{"formula": "beta-quartz GeO2", "sg": "P6222", "xc": "PBEsol", "mean atomic volume [Å³ per atom]": 16.4, "observed": "GeO2 (P42/mnm): volume = 9.20 Å³/atom (diffraction)"}
{"formula": "monoclinic SnGeSi4N8", "sg": "Pm", "xc": "PBE", "mean atomic volume [Å³ per atom]": 12.0}
{"formula": "trigonal CdHgBe2S4 (cadmium mercury beryllium sulfide)", "sg": "P3m1", "case": "uniaxial strain ε = -1.5% along [0001]", "xc": "PET-OMat-S (machine-learned potential)", "mean atomic volume [Å³ per atom]": 20.0}
{"formula": "orthorhombic InAlLa2GeSi", "sg": "Imm2", "case": "uniaxial strain ε = +1.5% along [100]", "xc": "PBEsol", "mean atomic volume [Å³ per atom]": 23.9}
{"formula": "L10 NiFe", "sg": "P4/mmm", "case": "+1% uniaxial strain along [100]", "xc": "EAM (force field)", "mean atomic volume [Å³ per atom]": 10.3, "observed": "unstrained NiFe (P4/mmm): volume = 11.49 Å³/atom (diffraction)"}
{"formula": "Nb4SSe7", "sg": "P3m1", "case": "-1% biaxial strain in the (0001) plane", "xc": "PBE+D3(BJ)", "mean atomic volume [Å³ per atom]": 20.0}
{"formula": "orthorhombic SnAsGe2", "sg": "Pmm2", "case": "at 8 GPa", "xc": "LDA", "mean atomic volume [Å³ per atom]": 18.7}
{"formula": "tetragonal MgAlCH", "sg": "P4/mmm", "xc": "PBE", "mean atomic volume [Å³ per atom]": 10.1}
{"formula": "cubic Mn21In2P6 (manganese indium phosphide)", "sg": "Fm-3m", "xc": "PBE", "mean atomic volume [Å³ per atom]": 12.2}
{"formula": "rhombohedral Zn2SeTe", "sg": "R3m", "xc": "PBEsol", "mean atomic volume [Å³ per atom]": 25.1}
{"formula": "cubic aluminium antimonide", "xc": "LDA", "mean atomic volume [Å³ per atom]": 28.8, "observed": "volume = 28.86 Å³/atom (diffraction)"}
{"formula": "orthorhombic In2BP2As", "sg": "Imm2", "xc": "MACE-MPA-0 (machine-learned potential)", "mean atomic volume [Å³ per atom]": 22.0}